Calculated properties

Compound & Space group & System & experimental value & Theory & Result \\
\hline
Ti2Ni9Sb & P4/mmm & Si substituting for Sb, 1 in 4 & - & PBEsol+DMFT & largest long-lived d-shell local moment in the paramagnetic state 0.054 μ_B; largest instantaneous d-electron local moment 1.604 μ_B \\
BiMnMg$_{14}$ & P$\bar{6}$m2, No. 187 & - & - & r2SCAN & unit-cell parameter a 6.345 Å; unit-cell parameter c 10.29 Å \\
Nb$_{2}$CaSrO$_{6}$ & I$\bar{4}$2m, No. 121 & - & - & r2SCAN & unit-cell parameter a 5.613 Å; unit-cell parameter c 8.085 Å; density ρ 5.338 g/cm^3; mean nearest-neighbor separation 2.132 Å; shortest nearest-neighbor distance 2.021 Å \\
Zn2SnSiO6 & C2 & - & - & r2SCAN & unit-cell parameter a 10.11 Å; b-axis length 9.725 Å; unit-cell parameter c 5.563 Å \\
Ga$_{7}$InPSb$_{7}$ & Cm, No. 8 & tin on the gallium site (SnGa) (site 6 of 7), 1 in 14 & - & r2SCAN+rVV10 & calculated largest gap near E$_{F}$ 0.321 eV; calculated energy gap between occupied and unoccupied states 0.000 eV \\
Zn$_{3}$MgSr$_{4}$ & Pmm2, No. 25 & lanthanum on the strontium site (LaSr) (next to 2 Mg and 5 Zn), 1 in 16 & - & HSE06 & substitution energy 0.04 eV \\
Pd$_{3}$ZnIr$_{4}$La$_{4}$ & P2/m, No. 10 & - & - & PBEsol & mean atomic volume 18.7 Å³ per atom \\
silver aluminum selenide & Pna2$_{1}$, No. 33 & - & AgAlSe2 (I-42d): volume = 23.83 Å³/atom (diffraction) & PET-OMAD-S (machine-learned potential) & mean atomic volume 24.1 Å³ per atom \\